Calculated properties

C1b SnPtMn, +2% isotropic strain within the (111) plane; PBEsol; a-axis length 6.153 angstrom; calculated density 10.53 g cm⁻³; mean nearest-neighbor separation 2.634 angstrom; minimum distance from Mn to its nearest neighbors 2.624 angstrom; longest Mn bond length in the first coordination shell 2.678 angstrom; ε_⊥ (normal to the (111) plane) -2.346 % [expt.: unstrained SnPtMn (F-43m): a = 6.263 Å (diffraction)]
Al3GaSb4 (Pmm2, #25); r2SCAN; a-axis length 4.505 angstrom; unit-cell parameter b 6.001 angstrom; c-axis length 8.372 angstrom; calculated density 4.679 g cm⁻³; mean nearest-neighbor separation 2.689 angstrom